Calculated properties

Within DFT-PBEsol, EuAgSeF (P4/nmm, #129) (+2% axial strain in the [110] direction) is found to have a lattice constant a of 4.097 Å, a lattice constant c of 9.013 Å, a density of 7.858 g/cm³, a mean distance to the nearest neighbour of 2.620 Å, a shortest distance from Se to its first shell of neighbours of 2.755 Å and a longest distance from Se to its first shell of neighbours of 2.755 Å. Experiment gives unstrained EuAgSeF (P4/nmm) a = 4.154 Å (powder, Rietveld refinement).
Within DFT-r2SCAN, ordered Hf$_{0.5}$Zr$_{0.5}$O$_{2}$ (Cmmm, #65) (biaxially strained by +1% in the (100) plane) is found to have a lattice constant a of 6.814 Å, a lattice constant b of 6.927 Å, a lattice constant c of 3.265 Å, a density of 7.192 g/cm³, a mean distance to the nearest neighbour of 2.090 Å and a shortest distance from Hf to its first shell of neighbours of 2.074 Å.
Within DFT-r2SCAN, Cs$_{2}$PtF$_{4}$Cl$_{2}$ (I4/mmm, #139) (-2% axial strain in the [001] direction) is found to have a lattice constant a of 7.074 Å, a lattice constant c of 8.143 Å, a density of 4.954 g/cm³, a mean distance to the nearest neighbour of 2.329 Å, a shortest distance from Cl to its first shell of neighbours of 2.315 Å and a longest distance from Cl to its first shell of neighbours of 2.315 Å.
Within DFT-r2SCAN, tetragonal SrMoO$_{4}$ (biaxially strained by +1.5% in the (001) plane) is found to have a lattice constant a of 5.493 Å, a lattice constant c of 11.84 Å, a density of 4.605 g/cm³, a mean distance to the nearest neighbour of 1.910 Å, a shortest distance from Sr to its first shell of neighbours of 2.577 Å and a longest distance from Sr to its first shell of neighbours of 2.661 Å. Experimentally, unstrained SrMoO4 (I41/a) has a density of 4.662 g/cm³ (298 K). Experimentally, unstrained SrMoO4 (tetragonal, I41/a) has a = 5.39, c = 12.02 Å.
Within DFT-PBEsol, GdCuMnGe$_{2}$ (I-4m2, #119) is found to have a lattice constant a of 4.007 Å, a lattice constant c of 10.48 Å, a density of 8.309 g/cm³, a mean distance to the nearest neighbour of 2.559 Å, a shortest distance from Cu to its first shell of neighbours of 2.425 Å and a longest distance from Cu to its first shell of neighbours of 2.425 Å.
Within DFT-r2SCAN, MgZn$_{5}$S$_{2}$Se$_{4}$ (Cm, #8) (-0.5% axial strain in the [001] direction) is found to have a lattice constant a of 20.63 Å, a lattice constant b of 3.977 Å, a lattice constant c of 6.483 Å, a density of 4.566 g/cm³, a mean distance to the nearest neighbour of 2.399 Å and a shortest distance from Se to its first shell of neighbours of 2.437 Å.
Within DFT-r2SCAN, ScGa$_{2}$AlN$_{4}$ (Cmmm, #65) (biaxially strained by +1% in the (010) plane) is found to have a lattice constant a of 6.089 Å, a lattice constant b of 8.401 Å, a lattice constant c of 3.052 Å, a density of 5.689 g/cm³, a mean distance to the nearest neighbour of 2.075 Å and a shortest distance from Ga to its first shell of neighbours of 2.102 Å.
AgZnAsS4 (I-4) was studied in DFT-r2SCAN, where its lattice constant a equals 5.526 Å, its lattice constant c equals 9.978 Å, its density equals 4.102 g/cm³ and its mean distance to the nearest neighbour equals 2.267 Å.